First-principles data

According to BLYP, Zr$_{2}$Pd (space group I4/mcm) has a formation enthalpy of -0.5 eV per atom.
According to PET-OMat-S (machine-learned potential), CoFeRe (space group P3m1) has a formation enthalpy of 0.2 eV per atom.
At the PET-OMAD-S (machine-learned potential) level, ZnHgMg$_{2}$Te$_{4}$ (space group Pmm2) (with the lattice vectors of Cd$_{2}$HgZnTe$_{4}$) (remark: without LO-TO splitting) shows an ω$_{max}$(Γ) of 254 cm⁻¹.
According to CHGNet 0.3.0 (machine-learned potential), CdIr2Sn2 (space group P-3m1) (+2% biaxial strain in the (0001) plane) (remark: without LO-TO splitting) has an ω$_{max}$(Γ) of 127 cm⁻¹.
According to LAK, rock salt scandium nitride (space group Fm-3m) (under biaxial strain of -3% in the (110) plane) has an energy relative to the unstrained structure of 35.88 meV/atom and a mean biaxial stress (tension positive) of -16.87 GPa.
According to PBEsol, AgPdV$_{2}$S$_{4}$ (space group P-3m1) has a lowest zone-center optical phonon frequency (negative if imaginary) of 41.35 cm⁻¹.
At the HSE06 level, Sn$_{3}$PtBa (space group I4mm) shows a mean atomic volume of 27 Å³ per atom.
At the r2SCAN+D3(BJ) level, GaSeI (space group P21/m) shows a mean first-shell distance ⟨R⟩ for the I site of 2.482 angstrom.
At the PBEsol level, cubic perovskite NbBaO$_{3}$ shows a ρ$_{calc}$ of 6.843 g/cc, a mean nearest-neighbor separation of 2.205 angstrom, a unit cell dimension a of 4.072 angstrom and an average of the 6 shortest interatomic distances from the Nb site of 2.036 angstrom. Experiment gives it a = 4.039 Å (diffraction).
According to PBEsol, CdY$_{2}$La (space group Pmm2) (with the lattice vectors of LaY$_{2}$In) has a mean nearest-neighbor separation of 3.254 angstrom and an average of the 12 shortest interatomic distances from the Cd site of 3.429 angstrom.
At the rVV10 level, GeSbSe$_{3}$ (space group R-3) shows a unit cell dimension a of 6.928 angstrom, a c of 19.97 angstrom, a ρ$_{calc}$ of 5.177 g/cc and a mean nearest-neighbor separation of 2.541 angstrom.
According to vdW-DF3-opt2, ZnLiNaGeSe$_{4}$ (space group Pc) (remark: doubtful: it includes the strain energy of another functional's geometry) has a mixing enthalpy with respect to Pc Li$_{2}$ZnGeSe$_{4}$ and Pc Na$_{2}$ZnGeSe$_{4}$ of 22.73 meV/atom.